First-principles data

C19H17NS2 (space group P-1); HSE06; calculated Eg (direct) 4.06 eV; calculated electronic band gap Eg with SOC included 4.03 eV
ScCu4P2 (space group R-3m); r2SCAN; absorptive part of the interband relative permittivity at 3 eV 15; absorptive part of the interband relative permittivity at 5 eV 8.4
GaV2O6 (space group P42nm); r²SCAN+U; AFM ordering temperature (TN) 12 K; T_MFA 16 K; Curie–Weiss temperature 13 K; spin wave (SW) bandwidth WSW 12 meV; maximum magnon velocity v_max 1.6 km/s; slowest spin-wave velocity vsw 1.1 km/s
PuGa2 (space group P6/mmm); r2SCAN; magnetic moment 1.83 μB/atom
V8C2N (space group C2/m); r2SCAN; density of electronic states at εF 0.58 per eV per atom
C15H11BrO3S (space group P-1); r²SCAN+rVV10 shifted to the HSE06 gap; n∞ 1.85; optical permittivity ε_opt 3.41; refractive index at 589 nm 1.91; optical anisotropy Δn in the long-wavelength limit 0.253; Δn(589 nm) 0.295; Abbe number 17
Rb3DyY2Se6 (space group C2/m); r²SCAN+rVV10 (remark: 4f levels left out); calculated Eg (direct) 2.74 eV
RbBi(SeO4)2 (space group P-3); r2SCAN; formation energy from the elements -1.09 eV atom⁻¹
TaWSe4 (space group P-6m2); r²SCAN+rVV10; bulk modulus 49 GPa
Na3Pt4Ge4 (space group I-43m); r2SCAN; C_abs/V of a small sphere in water (400–700 nm) 18 μm²/μm³; C_abs/V of a small sphere in water (700–1350 nm) 6.6 μm²/μm³
Ba3Sc2O7 (space group I4/mmm); r2SCAN; density of electronic states at εF 0.63 per eV per atom
Sr2MgCu4Ge3 (space group P-4m2); r2SCAN; C_abs/V of a small sphere in water (400–700 nm) 24 μm²/μm³; C_abs/V of a small sphere in water (700–1350 nm) 6.9 μm²/μm³
Zr2PdGa (space group P4/mmm); r2SCAN; absorptive part of the interband relative permittivity at 0.5 eV 82; absorptive part of the interband relative permittivity at 0.75 eV 66; absorptive part of the interband relative permittivity at 1 eV 42; absorptive part of the interband relative permittivity at 1.25 eV 29; absorptive part of the interband relative permittivity at 1.5 eV 19; absorptive part of the interband relative permittivity at 2 eV 12
CrMnZn2 (space group Pm); r2SCAN; magnitude of CQ(Mn) 13.8 MHz; highest-frequency Mn NQR line 4.07 MHz
Ba2SeBr2 (space group R-3m); HSE06; calculated bandgap 4.07 eV
La2YPt3Ge4 (space group P-4m2); r2SCAN; orbital-resolved DOS at EF for La 5d (eV⁻¹ per La atom) 0.34; orbital-resolved DOS at EF for La 4f (eV⁻¹ per La atom) 0.080; orbital-resolved DOS at EF for Y 4d (eV⁻¹ per Y atom) 0.43; orbital-resolved DOS at EF for Pt 5d (eV⁻¹ per Pt atom) 0.24; orbital-resolved DOS at EF for Ge 4s (eV⁻¹ per Ge atom) 0.057; orbital-resolved DOS at EF for Ge 4p (eV⁻¹ per Ge atom) 0.28
InSeBr (space group C2/m); r²SCAN+rVV10; me* (12° from [001]) 0.22 m0; conduction-band effective mass along b 0.23 m0; conduction-band effective mass 12° off the bc-plane normal 0.25 m0
Ag6TaVSe8 (space group P-4m2); r²SCAN+rVV10; me* (DOS) 5.4 m0; effective conduction band density of states (300 K) 3.2e+20 per cm³; ΔE to next CB 0.00 eV; effective mass of holes 0.73 m0; hole DOS effective mass 1.8 m0; effective density of states for holes at T = 300 K 6.1e+19 per cm³
PdAuZn6 (space group P4/mmm); r2SCAN; palladium 4d occupation number per atom 9.6; DOS-weighted average of E − EF over occupied Pd 4d states -3.62 eV; gold 5d occupation number per atom 9.8; DOS-weighted average of E − EF over occupied Au 5d states -5.52 eV; zinc 3d occupation number per atom 10; DOS-weighted average of E − EF over occupied Zn 3d states -7.91 eV
CoCm2(SO4)2(TeO3)2 (space group P-1); r²SCAN+U; ΔE_hull 0.0 meV per atom; calculated density 6.05 g cm⁻³; total magnetization 3 μB per formula unit; energy of formation including the spin-orbit interaction -2.055 eV atom⁻¹
ZnCoSnF6 (space group P312); r²SCAN+U; magnetic moment 0.00 μB/atom
Na3ScAs2Se6 (space group C2/m); r²SCAN shifted to the HSE06 gap; calculated excess of the optical onset over the energy gap 0.28 eV; photon energy hν at the 10 per micron onset of direct absorption 2.37 eV; α at 589 nm (direct transitions only) 0.00 per μm; ideal solar conversion efficiency of a 0.5 micron thick PV cell without phonon-assisted absorption 13.5 %
La3Fe2Sn7 (space group Cmmm); r2SCAN; shortest Fe–Sn distance 2.54 angstrom; shortest La–Sn distance 3.32 angstrom
Rh2CoGa (space group P4/mmm); r2SCAN; shortest Rh–Co distance 2.58 angstrom; shortest Rh–Ga distance 2.58 angstrom
Ra2ScO3Cl (space group P4/nmm); r²SCAN shifted to the HSE06 gap; refractive index for 589 nm light polarised normal to the c axis 1.94; refractive index at 589 nm for light polarized along c 1.97
AuTe2I (space group Pmma); r²SCAN+rVV10; absorptive part of the interband relative permittivity at 0.5 eV 10; absorptive part of the interband relative permittivity at 0.75 eV 13; absorptive part of the interband relative permittivity at 1 eV 17; absorptive part of the interband relative permittivity at 1.25 eV 30; absorptive part of the interband relative permittivity at 1.5 eV 31; absorptive part of the interband relative permittivity at 2 eV 17
Au7Zn2 (space group P-3m1); r2SCAN; orbital-resolved DOS at EF for Au 5d (eV⁻¹ per Au atom) 0.084; orbital-resolved DOS at EF for Zn 3d (eV⁻¹ per Zn atom) 0.006
BaPt5Ga2 (space group Immm); r2SCAN; stiffness matrix element C44 40.6 GPa; stiffness matrix element C55 74.9 GPa; stiffness matrix element C66 46.1 GPa
NdPtSb (space group P63mc); r2SCAN (remark: 4f levels left out); calculated electronic band gap Eg with SOC included 0.00 eV
AgGaAl (space group P3m1); r2SCAN; average Bader charge of Ag -0.61 e; average Bader charge of Ga -0.31 e; average Bader charge of Al 0.92 e
Rb3KZn2Pb2 (space group Pm); r2SCAN; conduction-band effective mass along b 0.35 m0; effective electron mass at 4° to the [10−1] direction 0.36 m0; effective electron mass at 2° to the [101] direction 0.93 m0
alpha-NaFeO2 (space group R-3m); r²SCAN+U; volume per atom 10.6 Å³/atom; vs lab value: NaFeO2 (Pna21): volume = 13.60 Å³/atom (diffraction)